Simulation summary

With linear response in r2SCAN, we obtain for β-Sn [I41/amd] (mu star: 0.09) an electron-phonon coupling λ in r2SCAN of 0.78. Measurements on it find an electron–phonon coupling constant of 0.72 (inversion of superconducting tunnelling spectra). With r2SCAN+rVV10, we obtain for BiK2Rb [Fm-3m] a calculated band gap of 0.83 eV. Calculations on rhombohedral perovskite CsGeBr3 with HSE yield a cost of alternating chains (X) in HSE06 of 0.25 eV/Å², a cost of alternating along a chain (X) in HSE06 of 6.6 eV/Å² and a least force constant against tilts in HSE06 of 0.15 eV/Å² for each anion that moves. With r²SCAN, we obtain for KMoO3 [Pm-3m] (wavelength: 1064, thickness: 10) a least plasma energy over polarisations of 5.08 eV, a width of the clear window above the lowest plasmon of 1.18 eV, a reflectance at 1064 nm of 94 %, a plasmonic quality −ε1/ε2 at 1064 nm of 8.28, a lightness L* of 53 and a redness a* of 68. With a qubit's simulation, we obtain for BiPb3 [Pm-3m] (resistance: 4, gap: 1.91) a qubit's frequency of 49.3 GHz. With Kwant, we obtain for zinc-blende GaSb [F-43m] (inversion: 0.86, field: 1.5) a tunnelling current density of 133.2 kA/cm². With r²SCAN, we obtain for KNbO3 [P4mm] a density of 4.60 g/cm³, an energy above competing phases of -93 meV/atom and a cohesive energy of 5.94 eV/atom. In experiments on KNbO3 (Amm2), the density is 4.64 g/cm³ (298 K). With a device simulation on DFT inputs, we obtain for Zn2MgO3 [R3m] (thickness: 300, lifetime: 1) a longest wavelength at which the response is half its peak of 286 nm. Calculations on SrLaCuMnO6 [Cm] with r²SCAN yield a largest atomic moment of 2.44 μB and a magnetisation of 0.00 T. With the equilibrium of free and self-trapped holes, we obtain for monoclinic Ga2O3 (density: 18, kelvin: 300, masses: electron 0.26 hole 7.56) a Fermi level at 300 K, above the valence-band top of 0.17 eV and a share of the dopant's charge that native defects cancel of 23 %. With GW (G0W0 from r2SCAN), we obtain for Zn3BeTe4 [P-43m] (start: r²SCAN) a calculated band gap of 3.04 eV. Calculations on ZnMg3O4 [Pm-3m] with r²SCAN yield a density of 4.46 g/cm³, an energy above competing phases of 22 meV/atom and a cohesive energy of 4.86 eV/atom.